First-principles data

Li3Mg4Al3O10 (space group C2/m)
functional: hybrid DFT (HSE06)
calculated lowest direct bandgap: 7.55 eV

Sr4Ni2Ti2O11 (space group P4/mmm)
functional: DFT (r2SCAN)
crystal density: 5.45 g/cm³
formation energy ΔE_cp relative to the most competing phases: 36 meV atom⁻¹
cohesive energy of the solid: 5.75 eV/atom
DOS(E_F): 0.28 per eV per atom

MgGaAlS4 (space group P4_122)
functional: HSEsol
net magnetic moment μ: 0.00 Bohr magnetons per atom

CeY2ScO6 (space group P-1)
functional: r²SCAN+U
remark: the magnetic order is undecided
maximum magnetic moment on an individual atom: 0.92 μB
spontaneous magnetization: 0.08 T
energy of the lowest non-ferromagnetic order relative to the ferromagnetic state: 0.0 meV per magnetic atom

ordered Sr0.5Ca0.5PSe3 (space group R3)
functional: r²SCAN+rVV10
atomic volume: 27.6 Å^3/atom

Ba2SrV2O8 (space group P-3)
functional: DFT-PBE
net magnetic moment μ: 0.00 Bohr magnetons per atom

boric oxide (space group P2_1/m)
functional: r²SCAN+rVV10
crystal density: 2.09 g/cm³
formation energy ΔE_cp relative to the most competing phases: 49 meV atom⁻¹
cohesive energy of the solid: 6.76 eV/atom
measured: B2O3 (amorphous): density = 1.8 g/cm³; B2O3 (phase not stated): cohesive energy = 6.467 eV per atom (heats of formation)

RbZn4As3 (space group P-6m2)
functional: hybrid DFT (HSE06)
calculated lowest direct bandgap: 0.37 eV
measured: RbZn4As3 (P4/mmm): band gap = 0.58 eV (polycrystal, Arrhenius fit of intrinsic resistivity above 595 K)

HfSnS3 (space group Pnma)
functional: DFT-PBE
net magnetic moment μ: 0.00 Bohr magnetons per atom

Na7NbSiSe8 (space group P2_1)
functional: DFT (r2SCAN)
net magnetic moment μ: 0.00 Bohr magnetons per atom

KBiS2 (space group R-3m)
functional: DFT-PBE
atomic volume: 27.9 Å^3/atom
measured: volume = 27.18 Å³/atom (293 K, diffraction)

GdYAl2O6 (space group P2_1/m)
functional: DFT (r2SCAN)
net magnetic moment μ: 0.00 Bohr magnetons per atom

PbTcO4 (space group I4_1/a)
functional: DFT (r2SCAN)
crystal density: 6.85 g/cm³
cohesive energy of the solid: 4.89 eV/atom
DOS(E_F): 0.111 per eV per atom

EuMgGe (space group Pnma)
functional: DFT (r2SCAN)
calculated energy band gap: 0.00 eV

NaCl-type gadolinium phosphide
functional: DFT (r2SCAN)
maximum magnetic moment on an individual atom: 7.02 μB
spontaneous magnetization: 0.00 T
magnitude of the spin polarization at the Fermi level: 0.0 %
energy of the lowest non-ferromagnetic order relative to the ferromagnetic state: -1 meV per magnetic atom

CrZr2NbN4 (space group P4/mmm)
functional: DFT (r2SCAN)
calculated energy band gap: 0.00 eV

Tl2Cu2MgO4 (space group I4/mmm)
functional: r²SCAN+rVV10
crystal density: 7.02 g/cm³
formation energy ΔE_cp relative to the most competing phases: 155 meV atom⁻¹
cohesive energy of the solid: 4.01 eV/atom

TlV2NSe2 (space group P4/mmm)
functional: DFT (r2SCAN)
atomic volume: 19.3 Å^3/atom

CsAuAs (space group Cmce)
functional: DFT (r2SCAN)
crystal density: 6.69 g/cm³
formation energy ΔE_cp relative to the most competing phases: -42 meV atom⁻¹
cohesive energy of the solid: 2.93 eV/atom

NiMnS2 (space group Pmc2_1)
functional: hybrid DFT (HSE06)
calculated lowest direct bandgap: 1.06 eV

SrNi(CN)4 (space group C2/m)
functional: DFT (r2SCAN)
atomic volume: 17.7 Å^3/atom

Tl2BI6 (space group I-42m)
functional: DFT (r2SCAN)
net magnetic moment μ: 0.00 Bohr magnetons per atom

zircon thorium germanate
functional: DD-r²SCANH with spin-orbit coupling
calculated energy band gap: 7.03 eV

Rb2TlScBr6 (space group Fm-3m)
functional: r²SCAN+rVV10
net magnetic moment μ: 0.00 Bohr magnetons per atom